Calculated properties

formula	space group	method	remark	volume [Å³/atom]	measured
SnGe₂SiO₈	Pm	MACE-MPA-0+D3(BJ) (machine-learned potential)	-	9.8	-
Al₅InP₆ (aluminum indium phosphide)	Cm	GGA-PBEsol	-	21.2	-
SiO₂	Cc	MACE-MPA-0 (machine-learned potential)	-	15.8	volume 14.65 Å³/atom (diffraction)
Mo	Im-3m	r²SCAN	-	15.6	volume 15.59 Å³/atom (diffraction)
Zr₃HfSe₂S₆	C2	LDA	-	22.6	-
Hf₃ZrO₈ (hafnium zirconium oxide)	P1	GGA-PBE	-	11.3	-
Li₂GeO₃	Cmc2₁	rigid-ion Morse (force field)	-	11.0	volume 10.66 Å³/atom (diffraction)
Na₆B₂Se₅S	P1	PET-OMat-S (machine-learned potential)	-	24.0	-
TiRuO4	P-421m	GGA-PBE	-	10.7	-
GeSiS₂O₂	C2	GGA-PBEsol	-	19.1	-
chalcopyrite CuInS2	I-42d	GGA-PBE	-	21.9	volume 21.20 Å³/atom (diffraction)
Cd₄Se₃S	P4̄3m	PBE+D3	-	27.5	-
LuYO₃ (lutetium yttrium oxide)	P3m1	MACE-MPA-0 (machine-learned potential)	-	13.3	-
ZrNiSi₂ (zirconium nickel silicide)	Pmn2₁	GGA-PBEsol	-	14.0	-
MgTiO₃ (magnesium titanium oxide)	R32	SevenNet-0 (machine-learned potential)	-	10.5	MgTiO3 (R-3): volume 10.25 Å³/atom (diffraction)
SiC₃	C2	r²SCAN	-	7.7	-
Al3Ga5Te2Se2S4	P1	LDA	-	24.9	-
V₂CP MAX phase	-	GGA-PBEsol	-	10.8	-
AlGa₃P₃As	Cm	SevenNet-l3i5 (machine-learned potential)	-	21.4	-
In3AlGa2As3Sb3	P31m	PET-OMat-S (machine-learned potential)	-	30.1	-
CsCl-type CuSc	-	GGA-PBE	-	17.2	volume 17.26 Å³/atom (diffraction)
L10 NiCu	-	RPBE	-	11.7	-
Al₄AsPSb₂	P4̄2m	GGA-PBE	-	26.1	-
CdZnS2	R3m	LDA	-	21.4	-
H₁₆As₃PF₄	Cm	PBE+D3(BJ)	-	24.8	-
PbSn₃O₈ (lead tin oxide)	Cmmm	PET-MAD-S 1.6 (machine-learned potential)	-	12.6	-
Sr₂TiSnO₆ (strontium titanium tin oxide)	I4/m	PET-OMat-S+D3(BJ) (machine-learned potential)	-	12.7	-
tetragonal SnSrO₃	-	MACE-MPA-0 (machine-learned potential)	-	13.7	SnSrO3 (Pnma): volume 13.07 Å³/atom (diffraction)
Y-Nb-Pd compound YNbPd	I4mm	PET-OMat-S (machine-learned potential)	-	20.9	-
Ta₂NbWO₈ (tantalum niobium tungsten oxide)	P1̄	MACE-MPA-0 (machine-learned potential)	doubtful: it relaxed to a cell whose proportions differ from the given one's by over 8%	12.3	-
GaAlAs2	P3m1	GGA-PBEsol	-	23.0	-
WSSe	Cm	SevenNet-l3i5+D3(BJ) (machine-learned potential)	-	18.6	-